DFT results

At the r²SCAN level, Heusler Pd$_2$HfAl shows a lattice parameter a of 6.386 Å. Experiment gives it a = 6.376 Å (L2_1 Heusler, polycrystal, powder XRD). At the r²SCANh level, Na2In2GeSe6 (space group Cc) shows a volume per atom of 29.2 Å³ per atom. In experiments on it, the volume is 28.33 Å³/atom (293 K, diffraction). According to r²SCAN, corrected for spin-orbit coupling, thorium selenide (Th$_2$Se$_5$) (space group No. 60) has a formation enthalpy of -1.77 eV atom⁻¹. According to revPBE+D3, monoclinic GeP (space group C2/m) has a volume per atom of 18.9 Å³ per atom. Experiment gives GeP (C2/m) a volume of 20.75 Å³/atom (90 K, diffraction). At the revPBE+D3 level, BaFeF4 (space group Cmc21) shows an ε$_s$ of 13.7. At the revPBE+D3 level, hcp holmium shows an aggregate shear modulus of 29.1 GPa, a Young's modulus of a randomly oriented polycrystal of 71.2 GPa, a ν$_{iso}$ of 0.222, a C11 of 78.3 GPa, a C12 of 21.0 GPa and a C13 of 23.8 GPa. In the lab, Ho (P63/mmc) shows a shear modulus of 26.7 GPa (low reliability), a Young's modulus of 67.1 GPa (293 K), a Poisson's ratio of 0.255 (hcp), a C11 of 76.5 GPa (hexagonal, single crystal, 298 K), a C12 of 25.6 GPa (single crystal) and a C13 of 21 GPa (hexagonal, single crystal, 298 K). According to r²SCANh, CrF$_3$ (chromium trifluoride) (space group No. 167) (remark: in its own antiferromagnetic order) has a net spin moment of 0.00 μB per atom. At the MS2 level, Heusler Ni2HfAl (space group Fm-3m) shows a Ni spin moment of 0.00 Bohr magnetons.